Simulation summary

[DFT (PBEsol)] tantalum arsenide (TaAs) (I4₁md, tetragonal), biaxially strained by +3% in the (110) plane, cell otherwise fixed (remark: without LO-TO splitting): top optical phonon = 238 cm-1; vs expt.: unstrained TaAs (non-centrosymmetric body-centred tetragonal, I41md): highest zone-centre phonon = 260.9 cm⁻¹ (single crystal, 300 K, polarized Raman scattering)
[optB88-vdW] HfSSe (P3m1), +1.5% uniaxial strain along [0001] (remark: without LO-TO splitting): top optical phonon = 293 cm-1
[MACE-MPA-0+D3(BJ) (machine-learned potential)] AlB₃N₂P₂ (Pmm2, orthorhombic) (remark: without LO-TO splitting): top optical phonon = 1325 cm-1
[MACE-MPA-0 (machine-learned potential)] α-GeTe (R3m, rhombohedral), +1.5% equibiaxial strain in (0001) (remark: without LO-TO splitting): top optical phonon = 133 cm-1; vs expt.: unstrained GeTe (rhombohedral, R3m): highest zone-centre phonon = 140 cm⁻¹ (A1 mode, Raman)
[DFT-LDA] tantalum niobium carbide (TaNbC₂) (P6̄m2, hexagonal), -2.4% equibiaxial strain in (0001) (remark: without LO-TO splitting): top optical phonon = 729 cm-1
[PET-MAD-S 1.6+D3(BJ) (machine-learned potential)] ZrSSe (C2/m, monoclinic), keeping the SnSSe lattice (remark: without LO-TO splitting): top optical phonon = 307 cm-1
[r2SCAN meta-GGA] L12 Al₃Sc (Pm3̄m, cubic), +1.5% equibiaxial strain in (001) (remark: without LO-TO splitting): top optical phonon = 340 cm-1
[MACE-MPA-0 (machine-learned potential)] lead tin sulfide (PbSn₃S₄) (R3̄m, rhombohedral) (remark: without LO-TO splitting): top optical phonon = 228 cm-1
[PET-MAD-S 1.6 (machine-learned potential)] cadmium zinc oxide (CdZnO₂) (P3m1, trigonal), +3% equibiaxial strain in (0001) (remark: without LO-TO splitting): top optical phonon = 517 cm-1
[DFT (PBEsol)] LiSbTe₂ (R3̄m, rhombohedral) (remark: without LO-TO splitting): top optical phonon = 220 cm-1
[r2SCAN meta-GGA] SnS2, sheet, +4.5% biaxial strain in its plane (remark: without LO-TO splitting): top optical phonon = 329 cm-1
[MACE-MPA-0+D3(BJ) (machine-learned potential)] molybdenum sulfide (MoS₂), two-dimensional crystal, ε_biax = +2% in plane (remark: without LO-TO splitting): top optical phonon = 439 cm-1